DFT results

tetragonal Mg(HCO2)2 in #122 by PBE -> average volume per atom 37.9 Å^3/atom
ScPtCu in P4/nmm by r²SCAN -> average volume per atom 16.6 Å^3/atom
K4Sc3Ti2S10 in C2/m by PBEsol -> average volume per atom 22.5 Å^3/atom
monoclinic Rb2Ta4O11 in #12 by r²SCAN -> average volume per atom 16.2 Å^3/atom
tetragonal LaOI in #129 by r2SCAN+D4 -> average volume per atom 26.8 Å^3/atom; vs expt.: volume 26.12 Å³/atom (diffraction)
monoclinic CsCrI3 in #15 by r2SCAN+rVV10 -> average volume per atom 38.8 Å^3/atom
Na2LiCuSe2 in Ibam by PBE -> average volume per atom 19.7 Å^3/atom
cubic VNi2Be in #225 by r²SCAN -> average volume per atom 10.6 Å^3/atom
orthorhombic Ti2TcO6 in #44 by r2SCAN+U -> average volume per atom 11.8 Å^3/atom
tetragonal Mn2FeAl in #99 by r²SCAN -> average volume per atom 13.3 Å^3/atom
tetragonal ThZrO4 in #115 by r²SCAN -> average volume per atom 12.8 Å^3/atom
LuTaO4 in Cmc21 by HSE06 -> average volume per atom 13.1 Å^3/atom; vs expt.: LuTaO4 (P2/c): volume 11.92 Å³/atom (diffraction)
tetragonal GeP2 in #113 by LDA -> average volume per atom 19.0 Å^3/atom
hexagonal Ca3La3Lu3Ir in #194 by r²SCAN -> average volume per atom 34.6 Å^3/atom
orthorhombic Sr2CuF6 in #64 by PBEsol -> average volume per atom 14.7 Å^3/atom; vs expt.: volume 14.88 Å³/atom (diffraction)
tetragonal CoBeSi in #129 by r²SCAN -> average volume per atom 11.0 Å^3/atom